DFT results

| crystal | space group | system | functional | remark | result | observed |
|---|---|---|---|---|---|---|
| Nb3 V2 Zn1 | Cmmm, #65 | - | DFT (LDA) | - | DOS within ~0.4 eV of EF 1.201 states/eV per atom | - |
| Bi1 Na2 O6 Ta1 | Fm3̄m, #225 | - | MACE-MPA-0 (machine-learned potential) | - | bulk modulus B0 138 GPa | - |
| stannite-type Cu₂HgSnS₄ | - | -0.75% biaxial strain in the (001) plane | r2SCAN+SOC | - | theoretical Eg 0.00 eV | unstrained Cu2HgSnS4 (I-42m): band gap 0.9 eV (powder, diffuse reflectance) |
| La2YInN | P4/mmm | - | DFT-PBEsol | doubtful: the cell and its end members may not have kept one structure | ΔE_mix vs. Pm3̄m La₃InN and Pm3̄m Y₃InN 34.24 meV atom⁻¹ | - |